Computed values

Compound; Symmetry; Case; Functional; Remark; Result; experimental value
HfTiSi4; F222, #22; -; DFT-r2SCAN; doubtful: it includes the strain energy of another functional's geometry; heat of formation -0.47 eV per atom; -
Ti2WSi2; P4/mbm, #127; -; PET-MAD-S 1.6 (machine-learned potential); -; average volume per atom 14.6 A^3/atom; -
MnAlSi; P4/nmm; Pb substituting for Al, 1 in 8; TM; -; "density of states N(E) averaged over approximately EF ± 0.4 eV 0.458 states/eV per atom; spin polarisation in the vicinity of the Fermi level -25.14 %; total spin magnetic moment of the cell 14.54 μB; maximum site-projected spin moment 1.971 μB"; -
Ag2TcI6; R-3, #148; -; HISS; -; density of states N(E) averaged over approximately EF ± 0.4 eV 0.680 states/eV per atom; -
Zr5In3; P63/mcm, #193; neutral vacant zirconium site (VZr) (8-fold site), 32-atom cell, Zr-rich; rMS-RPBEl; doubtful: it includes the strain energy of another functional's geometry; formation enthalpy 2.50 eV; -
Y2O3; C2/m, #12; -; PET-MAD-S 1.6 (machine-learned potential); -; average volume per atom 13.6 A^3/atom; Y2O3 (Ia-3): volume = 14.87 Å³/atom (diffraction)
La2Si2O7; C2/m; (110) surface, 5.7 Å film; DFT-HSE06; -; "mean NN distance 1.755 Å; slab thickness between the outermost nuclei 4.164 Å; minimum nearest-neighbour distance 1.621 Å"; -
Mg2Ge2PSb2As; C2, #5; -; PBEsol+D3; -; "directionally averaged hole effective mass (harmonic mean) 0.112 m₀; formation energy referenced to the C2 phases of Mg2Ge2PAs3 and Mg2Ge2PSb3 19.30 meV per atom"; -
(001) FePSe surface; P21/c, #14; 10.6 Å film; PET-OMAD-S (machine-learned potential); -; specific surface energy 0.77 J/m^2; -
(110) Ca3Ir2B surface; C2/c, #15; 12.2 Å film; PET-OMat-S (machine-learned potential); -; specific surface energy 0.77 J/m^2; -
(100) Cd2SSe surface; Pmmn, #59; 3.9 Å film; SevenNet-l3i5 (machine-learned potential); -; specific surface energy 0.28 J/m^2; -
LuSi2TaO8; I-4m2, #119; -; DD-r2SCANH+SOC; -; "theoretical widest gap in the density of states around EF 6.349 eV; theoretical electronic gap between occupied and empty levels 6.349 eV"; -